DFT results

1. Na<sub>2</sub>ZrF<sub>6</sub> [P-31m, trigonal]: DFT-r2SCAN computed E<sub>g</sub> 7.77 eV
2. IrTe2 [P-3m1]: DFT-r2SCAN E<sub>form</sub> -0.31 eV per atom
3. Ba<sub>3</sub>InSe<sub>4</sub>Cl [I4/mcm, tetragonal]: DFT-HSE06 computed E<sub>g</sub> 3.30 eV
4. BaPbF<sub>6</sub> [P-1, triclinic]: r2SCAN+rVV10 average volume per atom 14.8 Å³ per atom [experimental value: BaPbF6 (R-3m): volume = 15.08 Å³/atom (diffraction)]
5. RbBC7 [P-6m2]: DFT-r2SCAN computed E<sub>g</sub> (direct) 0.47 eV
6. LuNbC<sub>2</sub> [R-3m, rhombohedral]: PBEsol, Reuss's bound at 300 K B<sub>R</sub> (300 K, PBEsol) 219.4 GPa
7. TiOBr [Pmmn, orthorhombic]: r2SCAN, for the best-conducting or the mean polarisation energy ħω_pl of the lowest plasma resonance (highest-conductivity or mean polarisation) 2.26 eV
8. Ba<sub>6</sub>PdPt [R-3, rhombohedral]: DFT-r2SCAN average volume per atom 50.6 Å³ per atom
9. TlBaI<sub>3</sub> [Cmcm, orthorhombic]: r2SCAN+rVV10 E<sub>form</sub> -1.48 eV per atom
10. Sr<sub>6</sub>HgRe<sub>12</sub>O<sub>48</sub> [P422, tetragonal]: DFT-r2SCAN static relative permittivity 4.6
11. AgSbS<sub>2</sub> [R-3m, rhombohedral]: r2SCAN+rVV10 magnetic moment 0.00 Bohr magnetons per atom
12. C14 Laves phase ScTc<sub>2</sub>, temperature: 300: PET-OMAD, anharmonic (SCPH), static frequency at 300 K, on a structure that the potential relaxed and DFT didn't static-limit frequency of the softest q = 0 optical phonon at room temperature from SCPH with a machine-learned force field 97 1/cm
13. ThS<sub>2</sub> [Fm-3m, cubic]: r2SCAN, fully quasi-harmonic fully quasi-harmonic mean linear thermal expansivity at room temperature computed with r2SCAN 10.0 ppm/°C
14. Sc<sub>4</sub>Ru<sub>3</sub>Cl<sub>2</sub> [I4/mmm, tetragonal]: r2SCAN+rVV10 theoretical density 5.78 g cm⁻³, decomposition energy ΔE<sub>d</sub> (compound minus competing phases) 70 meV per atom, E<sub>coh</sub> 5.47 eV per atom, density of states at the Fermi level 0.30 per eV per atom
15. NaCu3Se2 [C2/m]: r2SCAN+rVV10 theoretical density 5.78 g cm⁻³, decomposition energy ΔE<sub>d</sub> (compound minus competing phases) 33 meV per atom, E<sub>coh</sub> 3.59 eV per atom
16. ZnBeB<sub>2</sub>O<sub>5</sub> [P2<sub>1</sub>/c, monoclinic]: DFT-r2SCAN magnetic moment 0.00 Bohr magnetons per atom